formula	symmetry	case	theory	remark	result	measured
CoAg	R-3m	-	DFT-PBE	-	ρ 9.504 g cm⁻³; average nearest-neighbor distance ⟨d_NN⟩ 2.716 Å; lattice parameter a 2.716 Å; c lattice constant 13.69 Å; Ag-site bond length averaged over the 12 nearest neighbours 2.742 Å	-
AlBP2	R3m, rhombohedral	-	DFT-PBEsol	-	ρ 2.609 g cm⁻³; average nearest-neighbor distance ⟨d_NN⟩ 2.078 Å; lattice parameter a 3.507 Å; c lattice constant 17.88 Å; avg. 1NN shell distance (P site) 2.135 Å	-
AlYSc2N4	C2/m, monoclinic	-	DFT-PBE	-	ρ 4.640 g cm⁻³; average nearest-neighbor distance ⟨d_NN⟩ 2.207 Å; lattice parameter a 10.62 Å; lattice parameter b 3.199 Å; c lattice constant 5.591 Å; lattice angle β of the conventional cell 99.45 degrees	-
Ga2NP	P-6m2, hexagonal	-	rev-vdW-DF2	-	ρ 3.776 g cm⁻³; average nearest-neighbor distance ⟨d_NN⟩ 2.095 Å; lattice parameter a 3.629 Å; c lattice constant 7.109 Å; Ga-site bond length averaged over the 3 nearest neighbours 2.095 Å	-
VCuS2	P-3m1, trigonal	-	DFT-PBE	not the ground state	ρ 4.837 g cm⁻³; average nearest-neighbor distance ⟨d_NN⟩ 2.471 Å; lattice parameter a 3.520 Å; c lattice constant 5.713 Å; Cu-site bond length averaged over the 6 nearest neighbours 2.512 Å	-
SnTi2SiO8	Pmmm, orthorhombic	-	DFT-PBEsol	-	ρ 4.989 g cm⁻³; average nearest-neighbor distance ⟨d_NN⟩ 1.902 Å; lattice parameter a 2.935 Å; lattice parameter b 6.453 Å; c lattice constant 6.510 Å; Ti-site bond length averaged over the 6 nearest neighbours 1.961 Å	-
Li2PtGa	F-43m	-3% biaxial strain in the (110) plane	DFT-PBEsol	-	ρ 8.857 g cm⁻³; average nearest-neighbor distance ⟨d_NN⟩ 2.517 Å; minimum first-shell distance around Pt 2.534 Å; longest Pt bond length in the first coordination shell 2.608 Å; ε_⊥ (normal to the (110) plane) 2.044 %	-
Ge2SSe	Pmc2_1, orthorhombic	-	rev-vdW-DF2	-	ρ 4.764 g cm⁻³; average nearest-neighbor distance ⟨d_NN⟩ 2.486 Å	-
AgMnO2	P63/mmc	-	DFT-PBEsol	not the ground state; doubtful: the run may have ended in a false, metastable or unconverged electronic or spin state	ρ 6.726 g cm⁻³; average nearest-neighbor distance ⟨d_NN⟩ 2.021 Å; lattice parameter a 2.996 Å; c lattice constant 12.38 Å; Mn-site bond length averaged over the 6 nearest neighbours 1.995 Å	-
Sn3N4	I-43d	-	DFT-PBEsol	-	ρ 6.687 g cm⁻³; average nearest-neighbor distance ⟨d_NN⟩ 2.059 Å; lattice parameter a 7.425 Å; Sn-site bond length averaged over the 8 nearest neighbours 2.730 Å	Sn3N4 (γ, spinel, Fd-3m): density 7.42 g/cm³
B2 AlCo	Pm-3m, cubic	-	DFT-PBEsol	-	ρ 6.345 g cm⁻³; average nearest-neighbor distance ⟨d_NN⟩ 2.444 Å; lattice parameter a 2.823 Å; Al-site bond length averaged over the 8 nearest neighbours 2.444 Å	density 6.07 g/cm³ (pycnometric), a = 2.87 Å (β, cP2)
WCrP2Cl2	P-6m2	-	rev-vdW-DF2	-	ρ 6.270 g cm⁻³; average nearest-neighbor distance ⟨d_NN⟩ 2.443 Å; lattice parameter a 2.959 Å; c lattice constant 12.88 Å; Cr-site bond length averaged over the 6 nearest neighbours 2.360 Å	-
Al7Rh3MoW	P312, trigonal	-	DFT-PBE	-	ρ 7.209 g cm⁻³; average nearest-neighbor distance ⟨d_NN⟩ 2.644 Å; lattice parameter a 4.949 Å; c lattice constant 8.444 Å; Rh-site bond length averaged over the 12 nearest neighbours 2.759 Å	-
Cr2VHf4N7	C2/m, monoclinic	-	DFT-PBEsol	-	ρ 10.99 g cm⁻³; average nearest-neighbor distance ⟨d_NN⟩ 2.133 Å; lattice parameter a 9.740 Å; lattice parameter b 4.396 Å; c lattice constant 6.886 Å; lattice angle β of the conventional cell 97.92 degrees	-
B20 NiSi	P2_13, cubic	-	DFT-r2SCAN	-	ρ 6.476 g cm⁻³; average nearest-neighbor distance ⟨d_NN⟩ 2.334 Å; lattice parameter a 4.465 Å; Ni-site bond length averaged over the 7 nearest neighbours 2.392 Å	NiSi (B31 (MnP type), Pnma): density 5.86 g/cm³
NbSn2	Fddd	-	DFT-PBE	-	ρ 8.013 g cm⁻³; average nearest-neighbor distance ⟨d_NN⟩ 2.907 Å; lattice parameter a 5.707 Å; lattice parameter b 9.932 Å; c lattice constant 19.32 Å; Nb-site bond length averaged over the 10 nearest neighbours 2.934 Å	density 8.08 g/cm³, a = 5.626, b = 9.874, c = 19.116 Å (diffraction, on the paper's own axes)
In2GaBN4	Cm, monoclinic	-	DFT-PBE	-	ρ 6.149 g cm⁻³; average nearest-neighbor distance ⟨d_NN⟩ 1.811 Å; lattice parameter a 11.93 Å; lattice parameter b 3.313 Å; c lattice constant 5.571 Å; lattice angle β of the conventional cell 116.1 degrees	-
FeLiSb	P4/nmm, tetragonal	-	DFT-r2SCAN	-	ρ 5.753 g cm⁻³; average nearest-neighbor distance ⟨d_NN⟩ 2.712 Å; lattice parameter a 3.918 Å; c lattice constant 6.941 Å; Sb-site bond length averaged over the 4 nearest neighbours 2.664 Å	-
MgFeSe2	Cm	-	DFT-PBE	-	ρ 3.948 g cm⁻³; average nearest-neighbor distance ⟨d_NN⟩ 2.502 Å; lattice parameter a 15.27 Å; lattice parameter b 4.179 Å; c lattice constant 9.753 Å; lattice angle β of the conventional cell 105.1 degrees	-
InAlNAs	R3m	-	DFT-PBEsol	-	ρ 5.131 g cm⁻³; average nearest-neighbor distance ⟨d_NN⟩ 2.097 Å; lattice parameter a 3.755 Å; c lattice constant 18.34 Å; avg. 1NN shell distance (Al site) 1.871 Å	-
AlCoRu	I4mm, tetragonal	-	DFT-PBE	-	ρ 8.094 g cm⁻³; average nearest-neighbor distance ⟨d_NN⟩ 2.525 Å; lattice parameter a 2.891 Å; c lattice constant 9.180 Å; Co-site bond length averaged over the 14 nearest neighbours 2.716 Å	-
WAsBr	P-6m2, hexagonal	-	rev-vdW-DF2	-	ρ 9.450 g cm⁻³; average nearest-neighbor distance ⟨d_NN⟩ 2.639 Å; lattice parameter a 3.149 Å; c lattice constant 13.86 Å; W-site bond length averaged over the 6 nearest neighbours 2.639 Å	-
NbTiSrBaO6	F-43m, cubic	-	DFT-r2SCAN	-	ρ 5.921 g cm⁻³; average nearest-neighbor distance ⟨d_NN⟩ 2.169 Å; lattice parameter a 8.031 Å; Ti-site bond length averaged over the 6 nearest neighbours 2.000 Å	-
Zr2Pb3O7	I4/mmm, tetragonal	-	DFT-r2SCAN	-	ρ 8.369 g cm⁻³; average nearest-neighbor distance ⟨d_NN⟩ 2.197 Å; lattice parameter a 4.156 Å; c lattice constant 21.05 Å	-